First-principles data

We ran r2SCAN meta-GGA on spinel Y₂CdS₄ (at 0.5 GPa) and found that its unit cell dimension a is 11.22 angstrom, its theoretical density is 3.933 g/cc, its mean NN distance is 2.610 angstrom, its min. Y–1NN distance is 2.732 angstrom, its maximum first-shell bond length around yttrium is 2.732 angstrom and its dilatation ΔV/V is -0.708 %. Experimentally, Y2CdS4 (spinel, Fd-3m) at ambient pressure has a density of 3.94 g/cm³ (calculated from X-ray cell). Experimentally, Y2CdS4 (Fd-3m) at ambient pressure has a = 11.216 Å (experimental value from ICSD). We ran DFT (PBE) on CrNiAs (space group P6̄2m, hexagonal) (-2.4% (0001) biaxial strain) and found that its unit cell dimension a is 6.066 angstrom, its lattice parameter c is 3.708 angstrom, its theoretical density is 7.825 g/cc, its mean NN distance is 2.382 angstrom, its min. Cr–1NN distance is 2.489 angstrom and its maximum first-shell bond length around chromium is 2.857 angstrom. In experiments on unstrained CrNiAs (P-62m), a = 6.102, c = 3.654 Å (diffraction). When AgCoSnO₄ (space group Imma, orthorhombic) is calculated with PBE+U, the unit cell dimension a is 5.930 angstrom, the cell length b is 6.580 angstrom and the lattice parameter c is 8.779 angstrom. We ran r2SCAN meta-GGA on TiTa₂Nb₃N₆ (space group P3m1, trigonal) (+0.8% (0001) biaxial strain) and found that its unit cell dimension a is 2.965 angstrom, its lattice parameter c is 17.05 angstrom, its theoretical density is 9.882 g/cc, its mean NN distance is 2.218 angstrom, its min. Ta–1NN distance is 2.205 angstrom and its maximum first-shell bond length around tantalum is 2.237 angstrom.